First-principles data

Sr2Ca4TeSe5 (C2) (+1.12% shear strain between [100] and [010]) was studied in DFT (r2SCAN), where its calculated minimum direct energy gap equals 2.916 eV.
BaSr3SbBr5 (Imm2, No. 44) (-2.4% (010) biaxial strain, out-of-plane dimension fixed) was studied in DSH, where its calculated minimum direct energy gap equals 2.760 eV.
Within DFT-LDA, GaAlPSb (R3m, No. 160) is found to have a calculated minimum direct energy gap of 0.444 eV.
Cd2Zn4SeS5 (P1, No. 1) (+2% strain applied along the [001] axis) was studied in HLE16, where its calculated minimum direct energy gap equals 2.918 eV.
Within DFT-LDA, Ga2S3 (R-3c, No. 167) is found to have a calculated minimum direct energy gap of 0.728 eV. Experiment gives Ga2S3 (Cc) a band gap of 3.2 eV.
Within DFT (r2SCAN), ScAl2N3 (I-4m2) (+1% uniaxial strain along [001]) is found to have a calculated minimum direct energy gap of 2.868 eV.
Within AK13, ZnO (F-43m) (+3.38% shear strain between [001] and [110]) is found to have a calculated minimum direct energy gap of 1.788 eV. As measured, unstrained ZnO (zinc blende, F-43m) has a band gap of 3.27 eV.
Y2ScCu3O6 (C2/m, No. 12) was studied in hybrid DFT (HSE06), where its calculated minimum direct energy gap equals 3.869 eV.
LiYTe2 (R-3m, No. 166) was studied in DFT (r2SCAN), where its calculated minimum direct energy gap equals 2.462 eV.
Within evGW0@r²SCAN, ordered CdS0.25Se0.75 (Pm, No. 6) is found to have a calculated minimum direct energy gap of 1.515 eV.
Within HISS, BeCd2Zn2Te5 (Imm2, No. 44) is found to have a calculated minimum direct energy gap of 2.434 eV.
In2GaF5 (I4mm, No. 107) (+1% strain applied along the [110] axis) was studied in GW (G₀W₀@r²SCAN), where its calculated minimum direct energy gap equals 4.982 eV.
Within hybrid DFT (HSE06), CuNbO3 (C2/m, No. 12) is found to have a calculated minimum direct energy gap of 2.422 eV. In experiments on CuNbO3 (C2/m), the smallest direct gap is 2.09 eV (powder, diffuse reflectance).
Sr2PbO4-type Cd2SnO4 (+0.75% strain applied along the [001] axis) was studied in DD-RSH-CAM, where its calculated minimum direct energy gap equals 3.126 eV.
Within HISS, Sn2PbSiO8 (Cmm2) (on the lattice of Sn2GeSiO8) is found to have a calculated minimum direct energy gap of 4.518 eV.
Within GW (G₀W₀@HSE06), Cs2LiAlCl6 (Fm-3m) (on the lattice of Cs2LiScCl6) is found to have a calculated minimum direct energy gap of 6.998 eV.
Within ωB97X, As2S2Se (R-3m, No. 166) (cell parameters taken from Sb2S2Se) is found to have a calculated minimum direct energy gap of 5.790 eV.
Within DD-RSH-CAM, Mg3Zn2Se2Te3 (R3m, No. 160) (ε_biax = +2% in the (10-10) plane) is found to have a calculated minimum direct energy gap of 2.202 eV.
antifluorite Ca2Sn (-1% strain applied along the [001] axis) was studied in hybrid DFT (HSE06), where its calculated minimum direct energy gap equals 1.187 eV. When unstrained Ca2Sn (PbCl2 type, Pnma) is measured, the band gap is 0.9 eV.
Within HSE03, KRbS (P6_3/mmc, No. 194) is found to have a calculated minimum direct energy gap of 2.613 eV.
Within hybrid DFT (HSE06), GaAl4P5 (I-4) is found to have a calculated minimum direct energy gap of 2.801 eV.
Within DD-RSH-CAM, NaLiZrSe3 (C2/m, No. 12) is found to have a calculated minimum direct energy gap of 2.468 eV.
Within hybrid DFT (HSE06), Pb3SeTe2 (P-3m1, No. 164) is found to have a calculated minimum direct energy gap of 1.056 eV.
KScS2 (R-3m, No. 166) was studied in DFT (r2SCAN), where its calculated minimum direct energy gap equals 2.847 eV.